CuSr2 (space group Pnnm); vdW-DF-C09; bulk modulus B: 22 GPa
GaLa3Pb2 (space group P-3m1); PBEsol (remark: doubtful: the cell is unstable against strain in DFT); stiffness matrix element C11: 55.77 GPa; stiffness matrix element C12: 59.76 GPa; stiffness matrix element C13: 47.18 GPa; stiffness matrix element C33: 64.91 GPa; stiffness matrix element C44: -13.32 GPa
Mg2TiO4 (space group P-3m1); r²SCAN (remark: without LO-TO splitting); ω_max(Γ): 772 cm-1 [expt.: Mg2TiO4 (alloy, Fd-3m): highest zone-centre phonon = 728 cm⁻¹ (Raman spectroscopy)]
SiO2 (space group C2), +1.5% uniaxial strain along [100]; PBEsol; strain-induced change in total energy: 0.721 meV per atom; uniaxial stress (tension positive): 0.918 GPa
Sc2SeSi (space group R-3m); HSE06; calculated band gap: 0.00 eV
ordered Rb2S0.5Se0.5 (space group P4/mmm), -1% (001) biaxial strain; PET-MAD-S 1.6+D3(BJ) (machine-learned potential); mean atomic volume: 39.5 Å3/atom
ordered InSb0.25P0.75 (space group Cm); PBEsol; bulk modulus B: 58 GPa
Nb2V (space group I4/mmm); LDA; mean atomic volume: 15.6 Å3/atom
Cd2Si2PSbAs2 (space group C2); HSE06; minimum distance from Cd to its nearest neighbors: 2.563 angstrom; longest Cd–neighbour distance in the first coordination sphere: 2.796 angstrom
SrMgAu2Zn2 (space group P-3m1); r²SCAN+SOC; electronic density of states near the Fermi level (within about 0.2 eV): 0.374 states/eV per atom
Ag7Sn (space group Fm-3m), +1% (111) biaxial strain; GFN1-xTB (tight binding); strain-induced change in total energy: 2.079 meV per atom; average in-plane stress (tensile positive): 1.757 GPa
Ag3Al4Cu (space group P4/mmm); AM05; electronic density of states near the Fermi level (within about 0.2 eV): 0.356 states/eV per atom